Within SCAN, ordered Zr0.75Ti0.25O2 (Amm2) (-1.5% [100] uniaxial strain) is found to have a calculated energy gap of 3.06 eV.
Within HSE06, a sheet of WMoS2Se2 is found to have a calculated energy gap of 2.29 eV.
Zr3SiO8 (P4/mmm) (in the Zr3TiO8 lattice) was studied in r2SCAN, where its calculated energy gap equals 0.94 eV.
Bi2VAsO8 (I-4) was studied in HSEsol, where its calculated energy gap equals 3.64 eV.
Within HSEsol, ZnS (P6_3mc) (under 12 GPa) is found to have a calculated energy gap of 3.94 eV. Measurements on ZnS (4H, P63mc) at ambient pressure find a band gap of 3.85 eV.
Within PBE, Pb2TeSeO6 (Pm) is found to have a calculated energy gap of 2.54 eV.
Within HSEsol, Mg3O2Se (P-3m1) (in the Mg3O2S lattice) is found to have a calculated energy gap of 0.00 eV.
Within r²SCAN+D3(BJ)-ATM, ZrPtS4 (P2/m) (-1.6% isotropic strain within the (100) plane) is found to have a calculated energy gap of 0.88 eV.
Within r²SCAN+D3(BJ), CsPbF3 (Pm-3m) (in the CsCaF3 lattice) is found to have a calculated energy gap of 1.97 eV.
Within PBEsol, WMo2N3 (P-3m1) (-1% [1-100] uniaxial strain) is found to have a calculated energy gap of 0.00 eV.
Within PBEsol, Mg2TlZn (F-43m) is found to have a calculated energy gap of 0.00 eV.
CsP4F13 (I-4) (-1.5% [001] uniaxial strain) was studied in HSE06@PBE, where its calculated energy gap equals 6.26 eV.
GaAl3O6 (R3) (+2.4% biaxial strain in the (0001) plane, other dimensions held) was studied in HSE06@PBE, where its calculated energy gap equals 5.62 eV. When GaAl3O6 (alloy, R-3c) is measured, the band gap is 7.88 eV (film, XPS energy-loss onset).
Within HSE06@PBE, YCl3 (R-3) (at 1 GPa) is found to have a calculated energy gap of 5.96 eV.
Ga2AlBAs4 (Pm) (under 3 GPa) was studied in GLLB-SC, where its calculated energy gap equals 0.94 eV.
YbTe (Fm-3m) (on the lattice of EuTe) was studied in PBEsol (remark: 4f levels left out), where its calculated energy gap equals 1.41 eV. When unstrained YbTe (rock salt, Fm-3m) is measured, the band gap is 1.8 eV.